Simulation summary

Calculations on t-zirconium dioxide with PBEsol yield an elastic stiffness c12 of 223.9 GPa, an elastic stiffness c13 of 64.79 GPa and an elastic stiffness c44 of 31.73 GPa.
With non-SCC DFTB (tight binding), we obtain for beta-tridymite SiO2 [P63/mmc] (+1.5% shear strain between [1-100] and [11-20]) an energy difference ΔE with respect to the unstrained lattice of 0.597 meV/atom and a τ of 0.787 GPa.
Calculations on Ge2SnSe2Te [Imm2] with PBEsol yield a maximum first-shell Te–neighbour separation r_max of 3.244 Å.
Calculations on Pt5NiSi3 [No. 38] (under biaxial strain of -3% in the (001) plane) with r2SCAN yield a N(E) within ~0.2 eV of EF of 0.207 states/eV per atom.
Calculations on NiClI [No. 160] with PET-OMat-S+D3(BJ) (machine-learned potential) yield a Hill-averaged shear modulus GH of 22.95 GPa, a polycrystalline Young's modulus (Hill) of 59.04 GPa, an elastic stiffness c11 of 101.7 GPa, an elastic stiffness c12 of 34.33 GPa, an elastic stiffness c13 of 15.97 GPa and an elastic stiffness c33 of 83.52 GPa.
Measurements on Na3SbO4 (phase not stated) find a formation enthalpy of -352 kcal/mol (298 K). With MACE-MPA-0 (machine-learned potential), we obtain for sodium orthoantimonate (Na3SbO4) [No. 217] a formation energy per atom of -1.59 eV atom⁻¹.
In the lab, HfSiO4 (amorphous) shows a band gap of 6.0 eV. Calculations on hafnium silicate (HfSiO4) [No. 5] with PBE0 yield a computed energy gap of 6.95 eV.
Calculations on CoPdSi2 [No. 4] (under biaxial strain of +1% in the (001) plane) with LAK yield a N(E) within ~0.2 eV of EF of 0.416 states/eV per atom.
Calculations on Ni2AgSn [F-43m] with RPBE yield a N(E) within ~0.2 eV of EF of 0.700 states/eV per atom and a ⟨vF⟩ of 5.129 10⁵ m/s.
With PBEsol, we obtain for MgZn2S3 [No. 31] a calculated density of 3.429 g/cm3, a nearest-neighbor distance averaged over all atoms of 2.339 Å, a cell parameter a of 3.848 Å, a unit-cell parameter b of 11.63 Å, a unit-cell parameter c of 5.436 Å and an average nearest-neighbor distance at the 4-coordinate Zn site of 2.331 Å.
When KI (Fm-3m) is measured, the band gap is 6.3 eV (direct). Calculations on KI [Pm-3m] with GLLB-SC yield a computed energy gap of 6.32 eV.
Calculations on NiSiBr6 [No. 123] with rev-vdW-DF2 (remark: doubtful) yield a net magnetic moment μ of 0.04 μ_B/atom.
With rVV10, we obtain for WMoSTe3 [No. 156] a lowest optical-branch frequency at the BZ center (negative for an imaginary mode) of 23.21 cm-1.
With r2SCAN, we obtain for a sheet of CrGeTe3 (-1.2% biaxial strain in its plane) a computed energy gap of 0.37 eV.
Calculations on GeSi5C6 [No. 157] with LAK yield a computed minimum direct band gap of 3.229 eV.
With MACE-MPA-0 (machine-learned potential), we obtain for CoPtCu6 [P-6m2] a lowest optical-branch frequency at the BZ center (negative for an imaginary mode) of 86.25 cm-1.
Calculations on CoPt3GeSi3 [Pm] with PET-OMat-S (machine-learned potential) yield a formation energy per atom of -0.57 eV atom⁻¹.
Calculations on NbReS2Se2 [P-6m2] with r2SCAN+rVV10 yield a N(E) within ~0.2 eV of EF of 0.693 states/eV per atom.
With PBE+U, we obtain for GeZr2O6 [No. 21] an electron effective mass of 0.69 m0.
Calculations on Zn5S4Se [No. 119] (under biaxial strain of +1.2% in the (001) plane) with r2SCAN yield a hole conductivity effective mass (directional harmonic mean) of 0.386 m0, an energy difference ΔE with respect to the unstrained lattice of 1.571 meV/atom and a mean in-plane stress σ∥ (positive = tensile) of 1.085 GPa.
As measured, CdMg (Pmma) has a volume of 21.31 Å³/atom (diffraction). Calculations on CdMg [No. 187] with PBEsol yield a V/N of 21.0 Å3/atom.
With PET-OMAD-S (machine-learned potential), we obtain for Co2PtPdSi2 [No. 115] (+4.5% uniaxial deformation along [001], cell otherwise fixed) an energy difference ΔE with respect to the unstrained lattice of 25.18 meV/atom and a uniaxial stress σ (positive in tension) of 12.64 GPa.
Calculations on TiCr3O6 [No. 146] with rev-vdW-DF2+U (remark: doubtful) yield a maximum local spin moment of 2.800 Bohr magnetons.
Calculations on SbGaS2Te [No. 44] (at p = 4 GPa) with PBE0 yield a computed energy gap of 1.07 eV.